Calculated properties

B2 TiRu | DFT (r2SCAN) | enthalpy of formation: -0.85 eV per atom [measured: formation enthalpy = -154 kJ/mol (calorimetry)]
L12 scandium trialuminide, at 10 GPa | PBE+D2 | average volume per atom: 15.5 Å3/atom